{"compound": "Pb2AlNbO6", "space_group": "Fm-3m, cubic", "system": "uniaxial strain ∥ [110]: -1.2%", "method": "PBEsol", "hole effective mass (harmonic mean over directions) [mₑ]": 0.412, "strain energy Es [meV per atom]": 1.474, "uniaxial tensile stress (negative in compression) [GPa]": -3.125}
{"compound": "C7H6N2", "space_group": "P21, monoclinic", "system": "under 1.5 GPa pressure", "method": "r2SCAN", "remark": "doubtful", "hole effective mass (harmonic mean over directions) [mₑ]": 5.013}
{"compound": "SiCl4", "space_group": "I-43m, cubic", "method": "MN15-L", "hole effective mass (harmonic mean over directions) [mₑ]": 2.743}
{"compound": "BiGaSeO6", "space_group": "P312, trigonal", "system": "cell parameters taken from BiGaTeO6", "method": "PBEsol", "hole effective mass (harmonic mean over directions) [mₑ]": 0.614, "G_Hill [GPa]": 57.25, "polycrystalline Young's modulus (Hill) [GPa]": 146.2, "single-crystal elastic constant C11 [GPa]": 217.5, "single-crystal elastic constant C12 [GPa]": 92.28, "single-crystal elastic constant C13 [GPa]": 58.36}
{"compound": "rocksaline MgMoN2", "system": "uniaxial strain ∥ [11-20]: +0.5%", "method": "r2SCAN", "hole effective mass (harmonic mean over directions) [mₑ]": 0.415, "strain energy Es [meV per atom]": 0.359, "uniaxial tensile stress (negative in compression) [GPa]": 2.577}
{"compound": "Cu2CdGeSeS3", "space_group": "P1, triclinic", "method": "r2SCAN", "hole effective mass (harmonic mean over directions) [mₑ]": 0.333}
{"compound": "SrZn7O8", "space_group": "P3m1, trigonal", "system": "cell parameters taken from CaZn7O8", "method": "PBEsol", "hole effective mass (harmonic mean over directions) [mₑ]": 0.611}
{"compound": "C12H6N2O2S", "space_group": "P21/c, monoclinic", "system": "under 4 GPa pressure", "method": "r2SCAN+D4", "hole effective mass (harmonic mean over directions) [mₑ]": 1.836}
{"compound": "ordered Zn0.8Hg0.2S0.8Te0.2", "space_group": "Cm, monoclinic", "method": "MS1", "hole effective mass (harmonic mean over directions) [mₑ]": 0.442}
{"compound": "ordered In0.75Ga0.25Te", "system": "two-dimensional (2D) nanosheet", "method": "PBEsol", "hole effective mass (harmonic mean over directions) [mₑ]": 3.226}
{"compound": "ordered In0.5Ga0.5S0.25Se0.75", "space_group": "Pm, monoclinic", "system": "biaxially strained by -2.4% in the (001) plane", "method": "EV93", "hole effective mass (harmonic mean over directions) [mₑ]": 0.464}
{"compound": "C18H12Br4", "space_group": "P-1, triclinic", "method": "r2SCAN+rVV10", "hole effective mass (harmonic mean over directions) [mₑ]": 0.517}
{"compound": "Nb2MoO8", "space_group": "Cmm2, orthorhombic", "method": "r2SCAN", "hole effective mass (harmonic mean over directions) [mₑ]": 2.255, "median of the optical transition energies [eV]": 5.594}
{"compound": "GeCO4", "space_group": "I-4, tetragonal", "method": "PBEsol", "remark": "doubtful", "hole effective mass (harmonic mean over directions) [mₑ]": 3.749}
{"compound": "Pb3Cd3SSe5", "space_group": "P3m1, trigonal", "method": "PBEsol", "remark": "doubtful: the gap is so narrow that the bands may be inverted", "hole effective mass (harmonic mean over directions) [mₑ]": 0.390}
{"compound": "AgTlMnTe2", "space_group": "F222, orthorhombic", "method": "r2SCAN", "hole effective mass (harmonic mean over directions) [mₑ]": 0.495, "highest spin magnetic moment among all atomic sites [μ_B]": 4.276}
{"compound": "Rb2NiCl5", "space_group": "I4mm, tetragonal", "method": "HISS", "hole effective mass (harmonic mean over directions) [mₑ]": 1.561, "G_Hill [GPa]": 6.05, "polycrystalline Young's modulus (Hill) [GPa]": 15.52, "single-crystal elastic constant C11 [GPa]": 18.93, "single-crystal elastic constant C12 [GPa]": 7.35, "single-crystal elastic constant C13 [GPa]": 9.08}
{"compound": "RbCrSe2", "space_group": "R-3m, rhombohedral", "method": "OFR2", "remark": "doubtful", "hole effective mass (harmonic mean over directions) [mₑ]": 0.979}
{"compound": "Mg2LaZnAs3", "space_group": "P63/mmc", "method": "r2SCAN", "hole effective mass (harmonic mean over directions) [mₑ]": 0.207}
{"compound": "C16H4F6P2O2", "space_group": "P-1", "method": "r2SCAN+D3(BJ)", "remark": "doubtful", "hole effective mass (harmonic mean over directions) [mₑ]": 2.501}
{"compound": "CsMnBr3", "space_group": "Pm-3m, cubic", "system": "cell parameters taken from CsMnCl3", "measured": "unstrained CsMnBr3 (P63/mmc): ordered moment 3.3 μB (for Mn, neutron diffraction)", "method": "GAM", "hole effective mass (harmonic mean over directions) [mₑ]": 0.709, "highest spin magnetic moment among all atomic sites [μ_B]": 4.380}
{"compound": "Sc2O3", "space_group": "Pbcn, orthorhombic", "system": "cell parameters taken from In2O3", "method": "r2SCAN", "remark": "doubtful", "hole effective mass (harmonic mean over directions) [mₑ]": 1.386}
{"compound": "LiSr2AuO4", "space_group": "P4/mmm, tetragonal", "system": "biaxially strained by -1% in the (001) plane", "method": "WC", "hole effective mass (harmonic mean over directions) [mₑ]": 1.272}
{"compound": "C4H2N10O7", "space_group": "Pc, monoclinic", "system": "under 6 GPa pressure", "method": "rVV10", "hole effective mass (harmonic mean over directions) [mₑ]": 2.780}
{"compound": "C6H16B2Cl4N2", "space_group": "P-1, triclinic", "system": "biaxially strained by +4.5% in the (001) plane, cell otherwise fixed", "method": "rVV10", "remark": "doubtful", "hole effective mass (harmonic mean over directions) [mₑ]": 4.247}
{"compound": "ScInSi2O7", "space_group": "Imma, orthorhombic", "method": "PBEsol", "hole effective mass (harmonic mean over directions) [mₑ]": 1.101}
{"compound": "Li3NbS2Se2", "space_group": "Cmm2, orthorhombic", "system": "biaxially strained by -0.8% in the (100) plane", "method": "SCAN", "remark": "doubtful", "hole effective mass (harmonic mean over directions) [mₑ]": 1.893}
{"compound": "CF2OS", "space_group": "P21/c, monoclinic", "system": "biaxially strained by -0.75% in the (010) plane", "method": "rVV10", "remark": "doubtful", "hole effective mass (harmonic mean over directions) [mₑ]": 2.966}
{"compound": "Bi2OTe2", "space_group": "P4/nmm, tetragonal", "system": "under 2 GPa pressure", "method": "rev-vdW-DF2", "hole effective mass (harmonic mean over directions) [mₑ]": 0.265}
{"compound": "ordered Ga0.2Al0.8As0.8Sb0.2", "space_group": "Imm2, orthorhombic", "system": "biaxially strained by +1.5% in the (001) plane, cell otherwise fixed", "method": "r2SCAN", "hole effective mass (harmonic mean over directions) [mₑ]": 0.234, "strain energy Es [meV per atom]": 5.204, "mean in-plane stress σ∥ (positive = tensile) [GPa]": 2.276}
{"compound": "GeH3BCl5NSi", "space_group": "P21/m, monoclinic", "method": "GLLB-SC", "hole effective mass (harmonic mean over directions) [mₑ]": 3.278}
{"compound": "cuprite Cu2O", "measured": "hole mass 0.58 m_e (cyclotron resonance)", "method": "BEEF-vdW", "hole effective mass (harmonic mean over directions) [mₑ]": 0.570}